[r2SCANh] SrGa2O4 (Fd-3m): cell volume per atom = 12.4 Å³ per atom [measured: SrGa2O4 (P21/c): volume 14.42 Å³/atom (diffraction)]
[DFT-r2SCAN] BaAuO2 (C2/m): cell volume per atom = 18.1 Å³ per atom